Calculated properties

A neutral O-site vacancy in hexagonal HgO (biaxially strained by -0.75% in the (0001) plane, cell of 24 atoms) was studied in HSE06@PBE, where its theoretical largest spacing between adjacent energy levels near the Fermi level equals 2.512 eV and its theoretical E_LUMO − E_HOMO equals 2.512 eV. Experiment gives undoped HgO (Pnma) a band gap of 2.19 eV (photoconductivity).
Neutral antisite Ge on the Si sublattice in monoclinic GeSi2O6 (space group C2) (36-atom supercell) was studied in HSEsol, where its theoretical largest spacing between adjacent energy levels near the Fermi level equals 6.477 eV and its theoretical E_LUMO − E_HOMO equals 6.477 eV.
Within DFT-PBEsol, a substitutional In impurity at the Ge site in ilmenite-type MnGeO3 (space group R-3) (1/8 substitution) (remark: doubtful) is found to have a theoretical largest spacing between adjacent energy levels near the Fermi level of 0.628 eV.
A substitutional N impurity at the O site (3-fold site) in rhombohedral NaLiNb2O6 (space group R3) (1/24 substitution) was studied in r2SCANh (remark: doubtful), where its theoretical largest spacing between adjacent energy levels near the Fermi level equals 1.913 eV.
4H-Ge (space group P63/mmc) was studied in DFT-r2SCAN, where its theoretical largest spacing between adjacent energy levels near the Fermi level equals 0.244 eV and its theoretical E_LUMO − E_HOMO equals 0.244 eV.
A substitutional S impurity at the N site (site 6 of 6) in trigonal InGa2Al3N6 (space group P3m1) (1/18 substitution) was studied in DFT-PBE, where its theoretical largest spacing between adjacent energy levels near the Fermi level equals 0.748 eV and its theoretical E_LUMO − E_HOMO equals 0.000 eV.
Within PBE0@PBE, Al substituting for Ga in In3GaSe2S2 (space group P3m1) (under -3% of biaxial strain in the (0001) plane, 1 in 4) is found to have a theoretical largest spacing between adjacent energy levels near the Fermi level of 2.671 eV and a theoretical E_LUMO − E_HOMO of 2.671 eV.
A substitutional Si impurity at the N site (site 4 of 5) in rhombohedral YSc3InN5 (space group R3m) (1/15 substitution) was studied in vdW-DF, where its theoretical largest spacing between adjacent energy levels near the Fermi level equals 0.313 eV and its theoretical E_LUMO − E_HOMO equals 0.000 eV.
Within DFT-HSE06, neutral antisite Sc on the Y sublattice (site 1 of 2) in rhombohedral Y2Sc2InN5 (space group R3m) (30-atom supercell) is found to have a theoretical largest spacing between adjacent energy levels near the Fermi level of 1.595 eV and a theoretical E_LUMO − E_HOMO of 1.595 eV.
α-AgCuPO4 was studied in PBE0, where its theoretical largest spacing between adjacent energy levels near the Fermi level equals 2.444 eV and its theoretical E_LUMO − E_HOMO equals 1.308 eV.
tetragonal Ba2ZrPbO6 (space group P4/mmm) was studied in DFT-PBE, where its theoretical largest spacing between adjacent energy levels near the Fermi level equals 1.205 eV and its theoretical E_LUMO − E_HOMO equals 1.205 eV.
Within DFT-HSE06, trigonal Mg3CdZn2O6 (space group P3m1) is found to have a theoretical largest spacing between adjacent energy levels near the Fermi level of 2.628 eV and a theoretical E_LUMO − E_HOMO of 2.628 eV.
A neutral B-site vacancy (site 2 of 2) in trigonal AlB5N6 (space group P31m) (36-atom supercell) was studied in r2SCANh, where its theoretical largest spacing between adjacent energy levels near the Fermi level equals 4.104 eV, its theoretical E_LUMO − E_HOMO equals 1.739 eV, its net μ_spin per cell equals 3 μ_B and its largest atomic spin magnetic moment equals 0.542 μ_B.
Within HSE06@PBE, a substitutional Na impurity at the Li site in cubic LiCaIrH6 (space group F-43m) (1/4 substitution) is found to have a theoretical largest spacing between adjacent energy levels near the Fermi level of 4.675 eV and a theoretical E_LUMO − E_HOMO of 4.675 eV.
Within TPSS, a substitutional Ti impurity at the Nb site in layered LiNbO2 (Ti doping level: 25%) is found to have a theoretical largest spacing between adjacent energy levels near the Fermi level of 1.908 eV and a theoretical E_LUMO − E_HOMO of 0.000 eV.
Within DFT (LDA), neutral antisite Mg on the I sublattice in CdI2-type MgI2 (27-atom supercell) is found to have a theoretical largest spacing between adjacent energy levels near the Fermi level of 2.413 eV and a theoretical E_LUMO − E_HOMO of 0.000 eV.
Within HSE06@PBE, a neutral S vacancy in PbCdSSe (space group R3m) (28-atom cell) is found to have a theoretical largest spacing between adjacent energy levels near the Fermi level of 0.832 eV.
Within DFT-r2SCAN, a neutral Cu-site vacancy in triclinic CuSnF6 (space group P-1) (32-atom supercell) is found to have a theoretical largest spacing between adjacent energy levels near the Fermi level of 3.001 eV and a theoretical E_LUMO − E_HOMO of 0.000 eV.
trigonal ordered In0.25Ga0.75S (space group P3m1) was studied in HSE06@PBE, where its theoretical largest spacing between adjacent energy levels near the Fermi level equals 2.022 eV and its theoretical E_LUMO − E_HOMO equals 2.022 eV.
A neutral N vacancy (site 4 of 8) in InGaN2 (space group P3m1) (48-atom cell) was studied in SCAN, where its theoretical largest spacing between adjacent energy levels near the Fermi level equals 0.708 eV and its theoretical E_LUMO − E_HOMO equals 0.000 eV. Measurements on In0.5Ga0.5N (alloy, wurtzite, P63mc) find a band gap of 1.75 eV (film, 295 K, optical absorption).
Within PBE0, monoclinic Sn2Ge3SiN8 (space group Cm) is found to have a theoretical largest spacing between adjacent energy levels near the Fermi level of 3.128 eV and a theoretical E_LUMO − E_HOMO of 3.128 eV.
Within HSE06@PBE, chalcopyrite BeSiN2 (space group I-42d) is found to have a theoretical largest spacing between adjacent energy levels near the Fermi level of 4.921 eV and a theoretical E_LUMO − E_HOMO of 4.921 eV.
Within DFT-PBEsol, trigonal ordered Mg0.25Zn0.75O (space group P3m1) is found to have a theoretical largest spacing between adjacent energy levels near the Fermi level of 1.116 eV and a theoretical E_LUMO − E_HOMO of 1.116 eV. Measurements on Mg0.25Zn0.75O (alloy, P63mc) find a band gap of 3.83 eV (film, optical absorption).
hexagonal CaSO4 (space group P6222) was studied in DFT-PBE, where its theoretical largest spacing between adjacent energy levels near the Fermi level equals 6.087 eV and its theoretical E_LUMO − E_HOMO equals 6.087 eV.